Simulation summary

We ran MACE-MPA-0 (machine-learned potential) on a neutral Ni vacancy defect (Vac_Ni) (site 2 of 2) in CoNi3Si8 (Cmmm) (24-atom supercell, referenced to the pure elements) and found that its defect formation enthalpy ΔHf is 2.59 eV.
When a lonsdaleite Ge(10-11) slab (slab thickness 14.0 Å, H-passivated) is calculated with LDA, the E_vac − E_CBM is 3.49 eV.
When Co3Ge2Se2 (R-3m) is calculated with r2SCAN, the DOS near EF (about ±0.4 eV) is 0.567 states/eV per atom.
When Ta3W5 (Pmmm) is calculated with PET-OMat-S (machine-learned potential), the formation energy is -0.08 eV/atom.
Experimentally, bulk SiO2 (quartz, P3121) has a band gap of 9.0 eV (approximate). We ran RPBE on a SiO2(1 0 0) slab (Pna2_1) (slab thickness = 10.2 Å) and found that its calculated VBM–CBM gap is 2.44 eV.
When neutral O in an interstitial position (O_i) in β-Ge3N4 (28-site supercell, μ_Ge at the Ge-rich limit) is calculated with PBEsol+D3 (remark: doubtful: it includes the strain energy of another functional's geometry), the defect formation enthalpy ΔHf is 0.78 eV.
When a neutral Y vacancy in LiYCu4 (F-43m) (24-atom cell, from the pure elements) is calculated with LDA (remark: doubtful: it includes the strain energy of another functional's geometry), the defect formation enthalpy ΔHf is 3.64 eV.
When LiSi2N3 (Cmc21) is measured, the optical gap is 6.4 eV (the energy of exciton creation, at an unstated temperature, by diffuse reflectance). When LiSi2N3 (Cmc2_1) is calculated with LDA, the calculated largest spacing between adjacent energy levels near the Fermi level is 4.963 eV and the calculated HOMO-LUMO energy gap ΔEHL is 4.963 eV.
We ran BLYP on a neutral Se-on-S antisite defect (Se_S) in W2SSe3 (P3m1) (24-atom supercell, referenced to the pure elements) (remark: doubtful: it includes the strain energy of another functional's geometry) and found that its defect formation enthalpy ΔHf is 0.60 eV.
We ran LDA on MgTiSnO5 (Cmc2_1) and found that its formation energy is -2.77 eV/atom.
In the lab, Ag (Fm-3m) shows a mean surface energy of 1.14 J/m² (crystal-vapor). When a hcp Ag(0001) slab (slab thickness = 9.4 Å) is calculated with PBEsol, the γ_surf is 1.03 J m-2.
When a Ru2Pt(0 1 0) slab (Immm) (slab thickness = 7.6 Å) is calculated with PBE, the γ_surf is 2.81 J m-2.
When Ge-site Sb (Sb_Ge) in Si2CGe (P-4m2) (on 1 of 8 sublattice sites) is calculated with r2SCAN, the DOS near EF (about ±0.4 eV) is 0.116 states/eV per atom.
We ran PBEsol on CuCrSe2 (R3m) and found that its formation energy is -0.33 eV/atom.
When Ti (Im-3m) is measured, the volume is 17.68 Å³/atom (298 K, diffraction). When Ti (Im-3m) is calculated with MACE-MPA-0 (machine-learned potential), the volume is 17.0 Å³/atom.
We ran LDA on ZrPI (P3m1) and found that its C13 is 8.60 GPa, its C33 is 51.62 GPa, its C44 is 15.06 GPa and its Poisson's ratio from the Hill-averaged bulk and shear moduli is 0.206.
We ran PBE on a MgZnPI(11-20) slab (P3m1) (slab thickness = 6.4 Å) and found that its E_vac − E_CBM is 3.53 eV.
We ran LDA (VWN) on Rh-site Ir (Ir_Rh) (site 3 of 3) in LaYRh6B2 (P4/mmm) (Ir doping level: 16.7%) (remark: doubtful) and found that its DOS near EF (about ±0.4 eV) is 0.545 states/eV per atom.
We ran PBE on Pb-site Al (Al_Pb) in Pb2Bi2Te5 (P-3m1) (on 1 of 8 sublattice sites) (remark: doubtful: it includes the strain energy of another functional's geometry) and found that its energy of substitution is 0.31 eV.
When AlIn2GaP3As (Cm) is calculated with SevenNet-0 (machine-learned potential), the volume is 24.0 Å³/atom.
We ran SCAN on the (100) surface of GeSiO4 (Cmmm) (15.2 Å film) (remark: doubtful: it includes the strain energy of another functional's geometry) and found that its γ_surf is 1.43 J m-2.
We ran MACE-MPA-0 (machine-learned potential) on a neutral O interstitial in Ag9Ga2Sn (P-3) (36-atom cell, from the pure elements) and found that its defect formation enthalpy ΔHf is -0.91 eV.
When a RhCuAl4(1 0 0) slab (I422) (slab thickness = 11.9 Å) is calculated with LDA, the work function is 4.41 eV.
In experiments on AgInTe2 (I-42d), the volume is 33.02 Å³/atom (diffraction). When AgInTe2 (P-4m2) is calculated with MACE-MPA-0 (machine-learned potential), the volume is 35.1 Å³/atom.
When InGa4 (P4/nbm) is calculated with PBEsol, the DOS near EF (about ±0.2 eV) is 0.390 states/eV per atom.
We ran PBE on W-site vanadium in α-WSi2 (on 1 of 9 sublattice sites) (remark: doubtful: it includes the strain energy of another functional's geometry) and found that its energy of substitution is -0.48 eV.
In the lab, SrF2 (Fm-3m) shows an ionisation energy of 10.96 eV (printed as work function, Fermi energy plus half the gap). We ran PW91 on the (1 1 1) surface of strontiofluorite (SrF2) (slab thickness = 16.6 Å) and found that its ionisation energy is 7.27 eV.
We ran PBE+D3(BJ) on Bi2In2As3Br3 (Cm) and found that its formation energy is -0.38 eV/atom.
We ran MACE-MPA-0 (machine-learned potential) on Ti2NCl (P-3m1) (remark: doubtful: it relaxed to a cell whose proportions differ from the given one's by over 8%; without LO-TO splitting) and found that its highest Γ-point phonon frequency is 513 cm^-1.
We ran PBE on a neutral Ga vacancy in ScGaAlN3 (Imm2) (30-atom cell, from the pure elements) and found that its defect formation enthalpy ΔHf is 4.71 eV.
When Pb3Sn2Se3S2 (Cm) is calculated with r2SCAN, the volume is 27.9 Å³/atom.
We ran PBE on the (11-20) surface of Ga3Al2P5 (R3m) (3.9 Å film) and found that its ionisation energy is 5.79 eV.